Computed values

| Formula | Symmetry | Case | Method | Result |
|---|---|---|---|---|
| Mn3CoRu2As3 | Amm2 | - | r2SCAN | largest atomic moment 3.82 μB; magnetisation 1.05 T; size of the spin polarisation at Fermi level 41 %; lead of parallel spins over the best other order 30 meV per magnetic atom |
| La3YO6 | R-3 | - | an estimate of Ce³⁺'s light (r²SCAN+U ΔSCF and a learned potential's force constants) | estimated Stokes shift of Ce³⁺ 0.35 eV; estimated width of each of Ce³⁺'s two emission bands at 300 K 254 meV |
| NbMnB3 | Cmcm | no spin | r2SCAN | energy of formation -0.5 eV per atom |
| ZnGa2SnP4 | I-42m | - | G0W0 with spin-orbit coupling | theoretical band gap 2.1 eV |